Computed values

formula; space group; theory; remark; result; experiment
delafossite PdCoO2; -; SG4; -; computed band gap Eg 0.00 eV; band gap = 0 eV (a metal, no gap)
Nb3Pd2; I4/mmm; DFT-PBEsol; -; density of states within about 0.2 eV of the Fermi energy 0.744 states/eV per atom; -
ScHOSe; P21/m; hybrid DFT (HSE06); -; computed band gap Eg 2.31 eV; -
Sr2LaNbO6; C2/m; DFT (r2SCAN); without LO-TO splitting; highest phonon wavenumber at q = 0 (without LO–TO splitting) 758 1/cm; -